Simulation summary

| Crystal | Symmetry | System | Method | Remark | Result | observed |
|---|---|---|---|---|---|---|
| CrB-type scandium monosilicide | - | -1% [010] uniaxial strain | r2SCAN meta-GGA | - | a-axis lattice constant 4.003 Å; length of lattice vector b 9.795 Å; c lattice constant 3.663 Å; ρ 3.378 g/cm³; mean nearest-neighbour distance 2.585 Å; shortest Sc–X distance (X in the first shell) 2.747 Å | ScSi (Cmcm): a = 3.988, b = 9.882, c = 3.659 Å (powder, experimental cell quoted from ICSD 42946, on the paper's own axes); unstrained ScSi (CrB type, Cmcm): density 3.36 g/cm³ |
| GaAl2N3 | Immm | -1.6% [010] uniaxial strain | r2SCAN meta-GGA | - | a-axis lattice constant 2.915 Å; length of lattice vector b 4.036 Å; c lattice constant 8.750 Å; ρ 5.347 g/cm³; mean nearest-neighbour distance 2.018 Å; shortest Al–X distance (X in the first shell) 2.018 Å | - |
| BaZnBiH | P3m1 | - | MACE-MPA-0 (machine-learned potential) | - | formation enthalpy -0.59 eV/atom | - |
| CuIn | P6_3/mmc | +1.5% [1-100] uniaxial strain | DFT-LDA | - | volume 17.8 A^3/atom | - |
| ZrNiCuAl | F-43m | - | SCAN | - | volume 14.3 A^3/atom | - |
| VPd3 | Pm-3m | under uniaxial strain of +2.25% in the [111] direction, other dimensions fixed | LAK | not the ground state | D(E) averaged from about 0.2 eV below to about 0.2 eV above E_F 1.246 states/eV per atom; average band velocity magnitude at E_F 2.549 10⁵ m/s; near-E_F spin polarization 75.78 %; highest spin moment of any atom 1.867 Bohr magnetons | - |
| chalcopyrite silver gallium sulfide | - | +1.5% [001] uniaxial strain | r2SCAN meta-GGA | - | strain energy E_s 0.500 meV per atom; σ (uniaxial, tension positive) 0.506 GPa | - |
| Sc2SiO5 | I41/amd | - | PET-MAD-S 1.6 (machine-learned potential) | - | volume 12.4 A^3/atom | - |
| Sr2TiSnO6 | I4/m | - | SOGGA | - | volume 12.5 A^3/atom | - |
| Ag3VTe4 | P-43m | - | DFT-LDA | - | softest optical mode frequency at q = 0 (negative if unstable) 37.51 cm⁻¹ | - |
| TiMn3Au8 | Immm | - | PBEsol+DMFT | - | maximum PM-phase persistent d-shell moment 3.926 Bohr magnetons; largest instantaneous d-shell magnetic moment 4.011 Bohr magnetons | - |
| rhombohedral Bi2Te3 | R-3m | -3% uniaxial strain along [11-20] | rVV10 | without LO-TO splitting | highest Γ-point phonon frequency 136 cm⁻¹ | unstrained Bi2Te3 (R-3m): highest zone-centre phonon 134 cm⁻¹ (single crystal, 298 K, A1g Raman mode, bulk, Raman spectroscopy) |
| Pb2MgSnTe4 | R3m | under biaxial strain of -2% in the (11-20) plane | CHGNet 0.3.0 (machine-learned potential) | without LO-TO splitting | highest Γ-point phonon frequency 146 cm⁻¹ | - |
| Ti3TaNb2Mn3Ru3 | Cmm2 | - | PET-OMat-S (machine-learned potential) | - | formation enthalpy -0.42 eV/atom | - |
| W3Ge2Si4 | C222 | - | r2SCAN meta-GGA | - | ρ 10.74 g/cm³; mean nearest-neighbour distance 2.566 Å; a-axis lattice constant 4.664 Å; length of lattice vector b 8.045 Å; c lattice constant 6.670 Å; average of the 10 shortest interatomic distances from the W site 2.653 Å | - |
| manganese aluminum boride MAB phase | - | +1% [100] uniaxial strain | PET-OMat-S (machine-learned potential) | - | strain energy E_s 1.006 meV per atom; σ (uniaxial, tension positive) 3.491 GPa | - |
| Al4NAs2Sb | I-4 | - | r2SCAN meta-GGA | - | a-axis lattice constant 5.482 Å; c lattice constant 10.75 Å; ρ 4.045 g/cm³; mean nearest-neighbour distance 2.172 Å | - |
| antimony oxysulfide | Cmc2_1 | - | r2SCAN+D3(BJ) | doubtful: it relaxed to a cell whose proportions differ from the given one's by over 8% | highest Γ-point phonon frequency of the simulation cell 488.9 cm⁻¹ | - |
| GaAlB2As4 | Cm | in the GaAlB2P4 lattice | r2SCAN meta-GGA | without LO-TO splitting | highest Γ-point phonon frequency 738 cm⁻¹ | - |
| YRhP | P-62m | - | r2SCAN meta-GGA | - | D(E) averaged from about 0.2 eV below to about 0.2 eV above E_F 0.664 states/eV per atom | - |
| Ti4Cr | I4/m | under biaxial strain of +1.5% in the (001) plane | DFT (PBEsol) | without LO-TO splitting | highest Γ-point phonon frequency 255 cm⁻¹ | - |
| Na2H2ClF3 | Pm | under biaxial strain of +3% in the (001) plane | HSE06 hybrid DFT | without LO-TO splitting | highest Γ-point phonon frequency 2520 cm⁻¹ | - |
| 10H-zinc sulfide | - | under biaxial strain of -2.4% in the (0001) plane | HSEsol | - | calculated minimum direct band gap 3.275 eV | unstrained ZnS (β, F-43m): band gap 3.6 eV (0 K) |
| ZrNiGe half-Heusler | - | under biaxial strain of -1.5% in the (001) plane | SG4 | without LO-TO splitting | highest Γ-point phonon frequency 265 cm⁻¹ | - |
| RbHI2 | I4/mcm | - | r2SCAN meta-GGA | - | average ε_∞ 3.179; orientationally averaged refractive index in the long-wavelength limit 1.783; refractive index difference n_e − n_o -0.246 | - |
| CrVO4-type indium vanadate | - | - | PET-OMAD-S (machine-learned potential) | - | Voigt–Reuss–Hill shear modulus 41.51 GPa; Young's modulus E in the Hill approximation 106.5 GPa; Poisson's ratio ν_H in the Hill approximation 0.282; longitudinal acoustic velocity (polycrystalline average) 5.414 km s⁻¹; shear sound speed (polycrystalline) 2.982 km s⁻¹; elastic-constant Debye temperature T_D 414.3 K | - |
| K2InGaH4 | Amm2 | - | DFT (PBEsol) | - | calculated minimum direct band gap 1.105 eV | - |
| Ag5Co | P4/mmm | - | DFT (PBEsol) | - | bulk modulus B_0 130 GPa | - |
| Cd4HgSe5 | I-4 | - | r2SCAN meta-GGA | - | average electron effective mass 0.07 m_0 | - |
| SrPbTeO6 | P312 | - | MACE-MPA-0+D3(BJ) (machine-learned potential) | - | softest optical mode frequency at q = 0 (negative if unstable) 79.72 cm⁻¹ | - |
| HgZn2SeTe2 | Imm2 | -0.5% uniaxial strain along [010] | DFT (PBEsol) | - | volume 28.0 A^3/atom | - |
| Sc2RuGa | P4/mmm | at a pressure of 1.5 GPa | AM05 | without LO-TO splitting | highest Γ-point phonon frequency 310 cm⁻¹ | - |